Simulation summary

Formula & Space group & System & expt. & Method & Remark & Computed band gap E$_{g}$ [eV] \\
\hline
monoclinic Pb$_{3}$S$_{2}$Se & C2/c, #15 & -1.6% biaxial strain parallel to (001) & - & DFT-HSE06 & - & 0.6 \\
tetragonal intermetallic MoCo$_{4}$ & I4/m, #87 & - & - & optPBE-vdW & - & 0.0 \\
delafossite CuLaO$_{2}$ & - & - & - & DD-r2SCANH & - & 4.5 \\
tetragonal ZrVSi (zirconium vanadium silicide) & P4/nmm, #129 & - & - & DFT (LDA) & - & 0.0 \\
orthorhombic NaO$_{3}$ (sodium ozonide) & Imm2, #44 & - & - & DFT-HSE06 & - & 0.0 \\
orthorhombic CO (carbon monoxide) & Pnma, #62 & - & - & HSE06+D3 & - & 7.6 \\
monoclinic In$_{4}$S$_{2}$Se$_{3}$ & C2/m, #12 & - & - & DFT-PBEsol & - & 0.0 \\
RbKBr2 & Fm-3m & - & - & DFT-r2SCAN & - & 4.8 \\
TiNbCAs & P63mc & - & - & DFT-HSE06 & - & 0.0 \\
tetragonal MgIn$_{2}$SnAs$_{4}$ (magnesium indium tin arsenide) & I-42m, #121 & at p = 1 GPa & - & PBE0+SOC & - & 1.4 \\
trigonal CHf$_{6}$NO & P312, #149 & under uniaxial strain of -3% in the [1-100] direction & - & DFT-HSE06 & - & 0.0 \\
tetragonal scheelite BVO & - & - & - & N12 & - & 2.1 \\
tetragonal InGa$_{2}$AlSb$_{4}$ (indium gallium aluminum antimonide) & P-42m, #111 & +2% biaxial strain parallel to (001) & - & DFT-HSE06 & - & 0.5 \\
rhombohedral AlIn$_{3}$P$_{3}$Sb & R3m, #160 & shear strain of +1.12% between the [0001] and [11-20] directions & - & HISS & - & 0.6 \\
tetragonal intermetallic SrLi$_{2}$PtPb & I4mm, #107 & - & - & DFT-HSE06 & - & 0.0 \\
orthorhombic CuSiO$_{3}$ (copper metasilicate) & Pmma, #51 & - & CuSiO3 (dehydrated dioptase, R-3): band gap 3.52 eV (powder, 300 K, UV-VIS reflectance) & vdW-DF-C09 & not the ground state & 0.0 \\
thortveitite-type Sc2Ge2O7 & C2/m & +1.5% biaxial strain in the (100) plane, other dimensions held & - & DFT-HSE06 & - & 6.1 \\
rhombohedral NaSbSe$_{2}$ & R-3m, #166 & (11-20) in-plane biaxial strain of +1.5%, no out-of-plane cell relaxation & unstrained NaSbSe2 (Fm-3m): band gap 1.3 eV (298 K, approximate) & DFT-HSE06 & - & 1.1 \\
cubic CaMnCr$_{4}$Se$_{8}$ (calcium manganese chromium selenide) & F-43m, #216 & under uniaxial strain of -0.5% in the [111] direction & - & PBEsol+DMFT & - & 1.1 \\
orthorhombic IrPSe & Pmn2$_{1}$, #31 & same cell size and shape as IrPTe & - & DFT-HSE06 & - & 1.2 \\
orthorhombic GaO (gallium monoxide) & Immm, #71 & (001) in-plane biaxial strain of +4.5%, no out-of-plane cell relaxation & - & DD-PBE0 & - & 2.5 \\
tetragonal intermetallic Sc$_{2}$VZn & P4/mmm, #123 & same cell size and shape as Sc$_{2}$NbZn & - & HISS & - & 0.0 \\
CaPdAg & Imma & - & - & DFT-HSE06 & - & 0.0 \\
AgBSe2 & Cc & - & - & N12-SX & - & 1.8 \\